Computed values

In₂BaSe₄ in I422 was studied in r2SCAN, where its volume equals 31.9 Å³/atom.

Within r²SCAN+U, CoCs₂O₃ in I2₁2₁2₁ is found to have a volume of 26.1 Å³/atom.

AlSr₂SbO₆ in R-3m was studied in r2SCAN, where its volume equals 11.9 Å³/atom.

Cu₂BaH in P3m1 was studied in r2SCAN, where its volume equals 19.5 Å³/atom.

Within r2SCAN, Na₃ZnO₅P in Pna2₁ is found to have a volume of 13.0 Å³/atom.

Within r2SCAN, PaKF₆ in P-31c is found to have a volume of 26.3 Å³/atom.

Within rev-vdW-DF2, Ge₂H₃ICl₂ in P1 is found to have a volume of 22.9 Å³/atom.

Within r²SCAN+rVV10, Cs₂P₄S₁₁ in P1 is found to have a volume of 25.9 Å³/atom.

MoBr₃ in Pmmn was studied in r²SCAN+rVV10, where its volume equals 28.4 Å³/atom. In the lab, MoBr3 (Pmmn) shows a volume of 28.70 Å³/atom (298 K, diffraction).

Zn2SiS4 in Pmc21 was studied in r2SCAN, where its volume equals 20.7 Å³/atom.

Within r2SCAN, TiCsCl₃ in P6₃/mmc is found to have a volume of 28.3 Å³/atom.

NiRbO₂ in I-42d was studied in r2SCAN, where its volume equals 15.9 Å³/atom.

NaRuP in P4/nmm was studied in r2SCAN, where its volume equals 17.6 Å³/atom.

Within r2SCAN, Pd₂IrCo₂ in P6₃/mmc is found to have a volume of 13.4 Å³/atom.

Within r²SCAN+rVV10, CdSi4P4Cl2 in P63mc is found to have a volume of 21.5 Å³/atom.

LaCaH₅ in P3m1 was studied in r²SCANh, where its volume equals 13.1 Å³/atom.